Computed values

| Compound | Space group | System | Functional | Remark | Result | measured |
|---|---|---|---|---|---|---|
| AlMgNd3S7 | P63 | - | r2SCAN meta-GGA | - | ε_∞ (r2SCAN) 6.14 | - |
| Co3ErSi2 | Imma | - | r2SCAN meta-GGA | - | theoretical density 8.46 g/cm3; decomposition energy (negative if stable) 15 meV per atom; density of states at the Fermi level 0.28 per eV per atom | - |
| orthorhombic CuGeO3 | Pmma | compare: mixture | DFT (PBEsol) | - | V_PBEsol 12.29 Å^3/atom; formation energy calculated with the PBEsol functional -1.208 eV atom⁻¹; maximum atomic moment m_max at the PBEsol level 0.55 Bohr magnetons | volume 11.98 Å³/atom (diffraction) |
| HfPtSn | F-43m | - | r2SCAN meta-GGA | - | theoretical density 12.84 g/cm3; decomposition energy (negative if stable) -227 meV per atom; atomization energy per atom 6.19 eV atom⁻¹ | - |
| Dy2O2I | P-3m1 | - | r2SCAN+rVV10 | - | V/N 19.6 Å^3/atom | - |
| Sn4In2CuCo | C2/m | - | r2SCAN meta-GGA | - | ΔH_f 0.08 eV atom⁻¹ | - |
| Pd7BaClF15 | R3 | - | r2SCAN meta-GGA | - | V/N 14.0 Å^3/atom | - |
| ordered Ta2Se0.5S0.5 | P4mm | - | r2SCAN+rVV10 | - | ΔH_f -0.61 eV atom⁻¹ | - |
| Mo3K2S13(10-10) slab | P31m | - | r2SCAN+rVV10 | a learned potential puts a cut that couldn't be used 0.07 J/m² lower | VBM depth below vacuum (semi-local functional) 4.91 eV; electron affinity at the semilocal level 3.48 eV | - |
| Cu3CaO4 | Pm-3n | - | HSE06 hybrid DFT | - | ΔH_f -1.27 eV atom⁻¹ | - |
| CuMg16Ge16Sb31 | P2 | - | HSEsol | - | ΔH_f -0.09 eV atom⁻¹ | - |
| Ta3BiY12O28(1 0 -1) slab | P2 | - | r2SCAN meta-GGA | - | specific surface energy 0.97 J/m^2 | - |
| Zr2Sc6KN9 | P-3m1 | - | r2SCAN meta-GGA | - | theoretical density 4.63 g/cm3; decomposition energy (negative if stable) 5 meV per atom; atomization energy per atom 6.37 eV atom⁻¹ | - |
| BiRh2(10-12) slab | P63/mmc | - | r2SCAN+rVV10 | - | specific surface energy 1.17 J/m^2 | - |
| ZnIr5Mg2B2 | P4/mbm | - | r2SCAN meta-GGA | - | ΔH_f -0.51 eV atom⁻¹ | - |
| Sc7O3N4 | R3m | - | r2SCAN meta-GGA | - | ΔH_f -2.42 eV atom⁻¹ | - |
| MnPd3 | P63/mmc | - | r2SCAN meta-GGA | - | ΔH_f -0.34 eV atom⁻¹ | - |
| MgNa2SiO4 | Pc | - | r2SCAN meta-GGA | - | self-trapping energy of the hole polaron 0.83 eV; hole polaron level above the VBM 2.15 eV | - |
| Al3Ir4RbSb | P4/nmm | - | r2SCAN+rVV10 | - | theoretical density 10.74 g/cm3; atomization energy per atom 5.81 eV atom⁻¹; density of states at the Fermi level 0.17 per eV per atom | - |
| Ir5ScKGe2 | P4/mmm | - | r2SCAN meta-GGA | - | theoretical density 11.77 g/cm3; decomposition energy (negative if stable) 103 meV per atom; atomization energy per atom 5.79 eV atom⁻¹; density of states at the Fermi level 0.38 per eV per atom | - |
| PtNiO3(0 0 1) slab | P21/c | on: cation | r2SCAN+U | - | E_ad of NH3 on a metal(loid) cation -2.29 eV | - |
| Ca2Sr2Ba2H7Cl4F(0 1 0) slab | Pccm | - | r2SCAN meta-GGA | - | specific surface energy 0.19 J/m^2 | - |
| NiCoSi4(1 0 1) slab | P4/mmm | slab: large | r2SCAN meta-GGA | - | hydrogen adsorption energy calculated with the r²SCAN functional -0.33 eV | - |
| Ac2FrSbTe2 | P63/mmc | - | r2SCAN+D4 | - | theoretical density 6.59 g/cm3; decomposition energy (negative if stable) 57 meV per atom | - |
| Pt6Ni5 | P1 | - | r2SCAN meta-GGA | - | degree of elongation of the equilibrium particle shape 1.03; flatness of the Wulff polyhedron 1.01; weighted surface energy of the Wulff shape 1.82 J/m^2; formation energy of a 5-nanometer particle 0.120 eV atom⁻¹; sphericity of the Wulff shape 0.91 | - |
| Rb3La2AuS4 | R-3m | - | r2SCANh | - | calculated lowest direct bandgap 3.07 eV; calculated energy gap including spin-orbit interaction 2.95 eV; theoretical density 4.42 g/cm3; decomposition energy (negative if stable) 25 meV per atom | - |
| NaAlSi2As4 | I-4 | - | r2SCAN meta-GGA | - | V/N 23.2 Å^3/atom | - |
| Rh7Lu4Ge6 | Im-3m | - | r2SCAN meta-GGA | - | theoretical density 10.94 g/cm3; decomposition energy (negative if stable) -75 meV per atom; atomization energy per atom 5.63 eV atom⁻¹; density of states at the Fermi level 0.44 per eV per atom | - |
| Ta2Ca3O8(1 0 0) slab | P-1 | - | r2SCAN meta-GGA | - | specific surface energy 0.95 J/m^2 | - |
| HfSrF6(1 0 0) slab | Fm-3m | - | r2SCAN meta-GGA | - | specific surface energy 0.31 J/m^2 | - |
| GaSr2S3 | C2/m | - | r2SCAN+rVV10 | - | V/N 26.6 Å^3/atom | - |
| YLa3Te6 | R3 | - | r2SCAN+rVV10 | - | B_0 44 GPa | - |